{"compound": "La2PbSnO6", "space_group": "R-3", "method": "PBEsol", "remark": "without LO-TO splitting", "highest-frequency Γ mode without LO–TO splitting [cm^-1]": 589}
{"compound": "CsI", "space_group": "Fm-3m", "system": "-1.5% biaxial strain in the (001) plane", "method": "PBEsol", "remark": "without LO-TO splitting", "highest-frequency Γ mode without LO–TO splitting [cm^-1]": 70, "experiment": "unstrained CsI (Pm-3m): highest zone-centre phonon = 63.71 cm⁻¹ (measured phonon dispersion)"}
{"compound": "TiCoPtCu", "space_group": "No. 47", "method": "MACE-MPA-0 (machine-learned potential)", "remark": "without LO-TO splitting", "highest-frequency Γ mode without LO–TO splitting [cm^-1]": 265}
{"compound": "ZB GaAs", "system": "(001) plane strained biaxially by -1.5%", "method": "GFN1-xTB (tight binding)", "remark": "without LO-TO splitting", "highest-frequency Γ mode without LO–TO splitting [cm^-1]": 219, "experiment": "unstrained GaAs (F-43m): highest zone-centre phonon = 269.1 cm⁻¹ (polycrystal, 295 K, micro-Raman)"}
{"compound": "BaCdBiF", "space_group": "P4/nmm", "system": "+1% uniaxial strain along [001]", "method": "r²SCAN", "remark": "without LO-TO splitting", "highest-frequency Γ mode without LO–TO splitting [cm^-1]": 213}
{"compound": "4H-CdI2", "method": "PBE+D3(BJ)", "remark": "without LO-TO splitting", "highest-frequency Γ mode without LO–TO splitting [cm^-1]": 145}
{"compound": "In2GaAlO6", "space_group": "P-6m2", "method": "PBE", "remark": "without LO-TO splitting", "highest-frequency Γ mode without LO–TO splitting [cm^-1]": 701}
{"compound": "KBr", "space_group": "Fm-3m", "system": "on the lattice of KCl", "method": "PBE", "remark": "without LO-TO splitting", "highest-frequency Γ mode without LO–TO splitting [cm^-1]": 141, "experiment": "KBr (Fm-3m): highest zone-centre phonon = 115 cm⁻¹ (film, far-infrared transmission)"}
{"compound": "fluorite-type CoSi2", "space_group": "No. 225", "system": "under biaxial strain of +2% in the (001) plane, other dimensions fixed", "method": "PBEsol", "remark": "without LO-TO splitting", "highest-frequency Γ mode without LO–TO splitting [cm^-1]": 328}
{"compound": "Bi2SbS3", "space_group": "No. 164", "method": "PET-OMat-S (machine-learned potential)", "remark": "without LO-TO splitting", "highest-frequency Γ mode without LO–TO splitting [cm^-1]": 209}
{"compound": "α-NiS", "space_group": "P63/mmc", "system": "+1% biaxial strain in the (0001) plane", "method": "MACE-MPA-0 (machine-learned potential)", "remark": "without LO-TO splitting", "highest-frequency Γ mode without LO–TO splitting [cm^-1]": 261, "experiment": "unstrained NiS (R3m): highest zone-centre phonon = 370 cm⁻¹ (Raman)"}
{"compound": "FeMn2", "space_group": "No. 164", "method": "PBE", "remark": "doubtful; without LO-TO splitting", "highest-frequency Γ mode without LO–TO splitting [cm^-1]": 277}